{"formula": "AlB2-type NbB2", "sg": "P6/mmm", "xc": "r²SCAN+rVV10", "volume [Å³ per atom]": 9.2}
{"formula": "Na1 Tl2 Tm1", "sg": "Fm-3m, #225", "xc": "r2SCAN", "volume [Å³ per atom]": 25.6}
{"formula": "ZrIrSb", "sg": "F-43m", "xc": "r²SCAN+rVV10", "volume [Å³ per atom]": 20.9}
{"formula": "cubic antiperovskite Ca3PN", "xc": "r²SCAN+rVV10", "volume [Å³ per atom]": 20.6, "measured": "volume = 21.16 Å³/atom (diffraction)"}
{"formula": "Ga3 Ni2", "sg": "P-3m1, #164", "xc": "r2SCAN", "volume [Å³ per atom]": 13.6, "measured": "volume = 13.89 Å³/atom (diffraction)"}
{"formula": "As1 I1 Te1", "sg": "Pnma, #62", "xc": "r²SCAN+rVV10", "volume [Å³ per atom]": 31.8}
{"formula": "As1 Ru1 Te1", "sg": "P21/c, #14", "xc": "r²SCAN+rVV10", "volume [Å³ per atom]": 19.7}
{"formula": "H2 Na1 Pd1", "sg": "P4/mmm, #123", "xc": "r2SCAN", "volume [Å³ per atom]": 10.8}
{"formula": "Ta1 Te4", "sg": "P4/ncc, #130", "xc": "r²SCAN+rVV10", "volume [Å³ per atom]": 29.6, "measured": "Ta1 Te4 (P4cc): volume = 28.89 Å³/atom (diffraction)"}
{"formula": "Hf2PS2", "sg": "P-3m1", "xc": "r2SCAN", "volume [Å³ per atom]": 21.4}